Simulation summary

formula & space group & theory & volume per atom [Å³/atom] & expt. \\
\hline
In3PAs2 & C2 & SevenNet-l3i5+D3(BJ) (machine-learned potential) & 27.6 & - \\
YAl3N4 & Cm & PBE & 12.5 & - \\
MgAlInTiN4 & P3m1 & PBEsol & 12.0 & - \\
Mo2AsP3 & Cm & PET-MAD-S 1.6 (machine-learned potential) & 15.4 & - \\
rock-salt SrSe & Fm-3m & AM05 & 30.1 & volume = 30.23 Å³/atom (diffraction) \\
GaAlNP & P2221 & LDA & 14.8 & - \\
Al2InB3SbAs5 & Cm & PET-OMat-S (machine-learned potential) & 20.3 & - \\
ZnCd3P8 & C222 & PBEsol & 20.8 & - \\
SiGe7 & R3 & GFN1-xTB (tight binding) & 22.2 & - \\
Cd2Zn2SiGeS8 & C2/m & RPBE+D3 & 20.0 & - \\
hexagonal YH3O3 & P63/m & LDA & 8.0 & volume = 8.59 Å³/atom (diffraction) \\
HfNi2GaAs & I4mm & MACE-MPA-0 (machine-learned potential) & 14.7 & - \\
SiGe2C & P-4m2 & GFN1-xTB (tight binding) & 18.0 & - \\
Ga6PNAs4 & Cm & PET-OMAD-S (machine-learned potential) & 20.1 & - \\
GeCSi10 & Cm & GFN1-xTB (tight binding) & 20.3 & - \\
Mg2SnSiN4 & Pm & MACE-MPA-0 (machine-learned potential) & 12.7 & - \\
Zn5HgS6 & Pm & PBEsol & 20.2 & - \\
PrYH6 & P4/mmm & PBE & 9.2 & - \\
LaLuTaNbO8 & P2 & PBEsol & 12.6 & - \\
TiS (titanium monosulfide) & P63/mmc & MACE-MPA-0 (machine-learned potential) & 14.8 & volume = 15.18 Å³/atom (diffraction) \\
B2 AlRu & Pm-3m & RPBE & 13.8 & volume = 13.39 Å³/atom (diffraction) \\
LiFe2ZnAs2 & Pmma & MACE-MPA-0 (machine-learned potential) & 14.5 & - \\
PtNiSi & I-4m2 & PBEsol & 13.7 & - \\
SrMg2N2 & P-3m1 & PBE & 14.7 & - \\